Calculated properties

At the r²SCAN with HSE06 band edges level, SiGe(100) contacted by CaAu₅ (remark: this method failed its lab check) shows a Schottky barrier Φn of 0.51 eV and a Schottky barrier Φp of 0.52 eV.

According to dielectric-dependent hybrid r²SCAN, C (Fd-3m) has a calculated VBM–CBM gap of 5.59 eV. Measurements on it find a band gap of 5.47 eV (diamond).

At the DFT-r2SCAN level, B substituting for Si at the ZrSi₂(010)/Si(001) interface (1.69×10¹⁴/cm²) (remark: the contact is strongly strained; the reference site may not be converged; a lone dopant may differ; an idealized interface; this method failed its lab check) shows an energy change on moving the impurity from bulk silicon to the interface of -0.66 eV, a segregation energy from bulk ZrSi₂ of -0.68 eV and a ΔE for impurity transfer (bulk Si → bulk ZrSi₂) of 0.02 eV.

At the r²SCAN+rVV10 level, Y(0001) deposited on rock salt-type NaCl(110) shows an interfacial separation of 2.28 Å.